Calculations on a neutral Ge monovacancy (site 2 of 2) in ordered Ge<sub>0.125</sub>Si<sub>0.875</sub> [Pm] (32-atom cell, Ge-rich) with DFT (PBEsol) yield a defect formation energy of 3.4 eV. Calculations on a (110)-oriented surface of zinc blende aluminum arsenide (8.1 Å film) with DFT (PBE) yield a specific surface energy of 0.7 J m-2. Calculations on a (100)-oriented surface of In<sub>2</sub>AlP<sub>2</sub>Sb [Imm2] (10.5 Å film) with DFT (r2SCAN) yield a computed band gap of 0.9 eV. With HSE06@PBE, we obtain for a (100)-oriented surface of LaSiGeTaO<sub>8</sub> [I-4m2] (10.4 Å film) a computed smallest valence-to-conduction band gap at the same k-point of 4.501 eV. With revTPSS, we obtain for W<sub>2</sub>S<sub>5</sub>O [I4/mmm] a computed band gap of 0.0 eV. With HSE06@PBE, we obtain for a two-dimensional crystal of 4H-tin(IV) sulfide (2 layers) an electron affinity χ of 5.0 eV. As measured, SnS2 (P-3m1) has an electron affinity of 4.24 eV. With DFT (PBE), we obtain for L12 Fe<sub>3</sub>Ni a DOS near E<sub>F</sub> (about ±0.2 eV) of 1.350 states/eV per atom, a mean magnitude of the group velocity on the Fermi surface of 2.664 10⁵ m/s, a spin polarisation near the Fermi level of 15.53 % and a largest local magnetic moment (spin contribution) of 1.858 μ_B. Calculations on a (10-10)-oriented surface of Ni-Fe compound NiFe [R-3m] (3.6 Å film) with DFT (PBEsol) yield a specific surface energy of 2.7 J m-2. With DFT (PBEsol), we obtain for the (100) surface of YSc2In2N5 [C2/m] (18.7 Å film) a specific surface energy of 2.3 J m-2. With hybrid DFT (HSE06), we obtain for Sb2S3 [C2/m] a computed widest gap in the density of states around E<sub>F</sub> of 1.822 eV and a computed energy of the lowest unoccupied state relative to the highest occupied state of 1.822 eV. Measurements on Sb2S3 (orthorhombic) find a band gap of 1.7 eV (0 K, approximate). Calculations on N on the O site (site 2 of 6) in ordered Hf<sub>0.25</sub>Zr<sub>0.75</sub>O<sub>2</sub> [Amm2] (12.5% N) with HSE06@PBE yield a computed energy of the lowest unoccupied state relative to the highest occupied state of 2.136 eV, a cell spin magnetic moment of 1 μ_B and a largest local magnetic moment (spin contribution) of 0.265 μ_B. With SevenNet-0 (machine-learned potential), we obtain for the Mn-Fe-Co compound MnFeCo [P3m1] (remark: without LO-TO splitting) a highest Γ-point phonon frequency of 376 cm⁻¹. With DFT (PBEsol), we obtain for a (100)-oriented surface of ordered W<sub>0.4</sub>Mo<sub>0.6</sub> [C2/m] (6.4 Å film) a mean nearest-neighbour distance of 2.602 Å, a film thickness measured between the outermost atomic centers of 4.833 Å and a minimum interatomic distance of 2.555 Å. Calculations on a (001)-oriented surface of palladium selenide Pd<sub>4</sub>Se [P-42<sub>1</sub>c] (11.3 Å film) with PET-OMat-S (machine-learned potential) yield a specific surface energy of 1.1 J m-2. With DFT (PBE), we obtain for the (11-20) surface of WC-type MoN [P-6m2] (7.2 Å film) a mean nearest-neighbour distance of 2.119 Å, a film thickness measured between the outermost atomic centers of 5.607 Å and a minimum interatomic distance of 2.066 Å. With DFT (r2SCAN), we obtain for the titanium niobium carbide TiNbC<sub>2</sub> [P2/m] a DOS near E<sub>F</sub> (about ±0.4 eV) of 0.287 states/eV per atom. With ADP (force field), we obtain for Nb (niobium metal) [Im-3m] a cell volume per atom of 18 Å³/atom. Experiment gives Nb (Im-3m) a volume of 18.56 Å³/atom (diffraction). Calculations on the Fe-Rh-Co compound Fe<sub>2</sub>RhCo [Cmcm] with MACE-MPA-0 (machine-learned potential) yield a lowest zone-centre optic mode frequency (negative when imaginary) of 117.6 cm⁻¹. With PW91, we obtain for a (11-20)-oriented surface of WC-type chromium monocarbide (4.0 Å film) (remark: doubtful) a DOS near E<sub>F</sub> (about ±0.2 eV) of 0.847 states/eV per atom. With DFT (PBEsol), we obtain for a (001)-oriented surface of orthorhombic palladium monosilicide (9.1 Å film) a vacuum work function of 4.7 eV. Calculations on N substituting for O (6-fold site) in Sr2ZrTiO6 [I4/m] (16.7% N) with hybrid DFT (HSE06) yield a computed widest gap in the density of states around E<sub>F</sub> of 0.730 eV, a cell spin magnetic moment of 1 μ_B and a largest local magnetic moment (spin contribution) of 0.619 μ_B. With DFT (PBE), we obtain for the hafnium titanium niobium germanide HfTiNb<sub>2</sub>Ge<sub>8</sub> [C222] a DOS near E<sub>F</sub> (about ±0.4 eV) of 0.346 states/eV per atom and an enthalpy of mixing ΔH<sub>mix</sub> from the F222 end members TiNbGe<sub>4</sub> and HfNbGe<sub>4</sub> of 0.397 meV atom⁻¹. With DFT (PBEsol), we obtain for ordered Mg<sub>0.75</sub>Cd<sub>0.25</sub>F<sub>2</sub> [P2/m] a cell volume per atom of 12 Å³/atom. With SevenNet-l3i5 (machine-learned potential), we obtain for a neutral Ti monovacancy in titanium iridium oxide TiIrO<sub>4</sub> [P-42<sub>1</sub>m] (24-atom cell, from the pure elements) a defect formation energy of 9.5 eV. Calculations on the (110) surface of Al2PAs [Pmn21] (3.4 Å film) with DFT (r2SCAN) yield a specific surface energy of 0.7 J m-2. With PBE+D3(BJ), we obtain for a two-dimensional crystal of Sb<sub>2</sub>Te<sub>3</sub> (antimony(III) telluride) [R-3m] (1 layer) a reciprocal of the direction-averaged inverse hole effective mass of 0.215 m_e. With rev-vdW-DF2, we obtain for As substituting for S (next to 3 Cr) in WCrS2Se2 [P3m1] (1 in 8) a substitution energy E<sub>sub</sub> of 1.5 eV. Calculations on a neutral Te monovacancy (next to 3 Bi and 3 Sn) in a sheet of SnBiSbTe<sub>4</sub> (28-atom cell, from the pure elements) with DFT (PBE) yield a defect formation energy of 1.8 eV. With PET-OMat-S (machine-learned potential), we obtain for a (110)-oriented surface of C49 zirconium disilicide (7.1 Å film) a specific surface energy of 1.7 J m-2. With DFT (PBEsol), we obtain for a (10-11)-oriented surface of platinum telluride PtTe [R-3m] (6.8 Å film) a vacuum work function of 4.4 eV. With r²SCAN+D3(BJ), we obtain for a neutral P vacancy in In4PAs3 [Cmm2] (32-atom cell, from the pure elements) (remark: doubtful: it includes the strain energy of another functional's geometry) a defect formation energy of 3.1 eV. Calculations on the (10-10) surface of SnSi3 [P-3m1] (10.5 Å film, hydrogen-capped) with DFT (PBE) yield a nucleus-to-nucleus film thickness excluding hydrogen atoms of 8.461 Å and a minimum interatomic distance excluding H atoms of 2.366 Å.